First-principles data

At the DFT-PBEsol level, rubidium hexafluorotantalate [Fm-3m] shows an average high-frequency dielectric constant of 1.722, a n_avg (long-wavelength limit, mean over directions) of 1.312, a ne − no of 0.000 and a frequency of the lowest Γ-point optical mode (negative values denote imaginary frequencies) of 20.00 cm⁻¹. At the OFR2 level, CaSnCl4 [C2/m] (remark: doubtful) shows a reciprocal of the direction-averaged inverse hole effective mass of 1.159 m0. According to DFT-HSE06, NbVB8 [C2/m] has a frequency of the lowest Γ-point optical mode (negative values denote imaginary frequencies) of 234.7 cm⁻¹. At the MACE-MPA-0+D3(BJ) (machine-learned potential) level, AgAuAlAsS4 [P1] shows an incompressibility of 42 GPa. At the DFT-PBEsol level, Ge7Si9 [R3m] (remark: without LO-TO splitting) shows a top zone-centre optical mode of 487 cm⁻¹. At the DFT (LDA) level, alpha-cadmium sulfate [Pmn21] shows a volume per atom of 11.6 Å3/atom. In experiments on it, the volume is 12.12 Å³/atom (diffraction). According to DFT-PBEsol, NaPbIrH6 [P3m1] has a formation enthalpy of -0.15 eV/atom. At the r2SCAN+rVV10 level, HfMoTi2S8 [P3m1] shows a formation enthalpy of -1.42 eV/atom. According to DFT-PBEsol, potassium lanthanum fluoride [P4/mmm] (remark: without LO-TO splitting) has a top zone-centre optical mode of 367 cm⁻¹. At the MACE-MPA-0 (machine-learned potential) level, Ag3Au5 [Amm2] shows a frequency of the lowest Γ-point optical mode (negative values denote imaginary frequencies) of 46.07 cm⁻¹. According to HSE06+BSE, CsNaS [P63/mmc] has a refractive index n at 589 nm with electron-hole interaction of 2.294. According to DFT-HSE06, RaAg2Cl6 [Immm] (remark: doubtful: it relaxed to a cell whose proportions differ from the given one's by over 8%) has a density of states within about 0.2 eV of the Fermi energy of 0.153 states/eV per atom. According to r2SCAN+D3(BJ)-ATM, Ca2MgB2O6 [C2/m] (remark: doubtful) has a reciprocal of the direction-averaged inverse hole effective mass of 1.544 m0. According to GW (G₀W₀@r2SCAN), NaLaSnO4 [P4/nmm] has a computed band gap Eg of 4.15 eV. According to MACE-MPA-0 (machine-learned potential), MnP-type nickel germanide ((010) biaxial strain, ε = +1.6%) has a strain energy per atom of 2.458 meV atom⁻¹ and a mean biaxial stress (tension positive) of 1.804 GPa. According to HISS, FeCuB2 [Imm2] (remark: doubtful: a missing or small moment may come from starting with too little spin, or none) has a density of states within about 0.2 eV of the Fermi energy of 0.243 states/eV per atom and an average Fermi velocity of 5.960 10⁵ m/s.